B2 HfRh
functional: HSE06+D3
mean atomic volume: 17 A^3/atom
expt.: volume = 16.80 Å³/atom (diffraction)

rock-salt MnO [Fm-3m]
functional: PBE
remark: in its own antiferromagnetic order
net magnetization: 0.0 μB/atom

monoclinic Ba6SbB3S12 [No. 14], based on the r²SCAN-rVV10 crystal structure
functional: HISS
calculated smallest direct band-gap energy Eg,dir: 3.73 eV

MnB4 [P21/c]
functional: BLYP
net magnetization: 0.0 μB/atom

La4Cu6MnS10 [P-1]
functional: r2SCAN+D3
remark: D3 may have made this false
m_spin(Mn): 4.32 Bohr magnetons

Li3NiCoMnO6 [C2]
functional: vdW-DF2
remark: without LO-TO splitting
highest optical phonon frequency at Γ: 551 1/cm

geikielite (MgTiO3) [R-3]
functional: optB88-vdW
enthalpy of formation: -3.3 eV atom⁻¹
expt.: formation enthalpy = -1573 kJ/mol (geikielite, rhombohedral, 298 K)

tetragonal Na2Ti2As2O [No. 139]
functional: HSE06
calculated band-gap energy: 0.4 eV

C14 GdRu2
functional: AM05
m_spin(Gd): 6.96 Bohr magnetons
m_spin(Ru): 0.12 Bohr magnetons

half-Heusler LiCdP
functional: r2SCAN
lattice constant a: 6.092 Å
expt.: a = 6.096 Å (MgAgAs type)

rock-salt VN [Fm-3m]
functional: HSEsol
enthalpy of formation: -1.4 eV atom⁻¹
expt.: formation enthalpy = -217 kJ/mol (cubic)

alpha-CsCl
functional: B3LYP
mean atomic volume: 39 A^3/atom
expt.: volume = 34.84 Å³/atom (diffraction)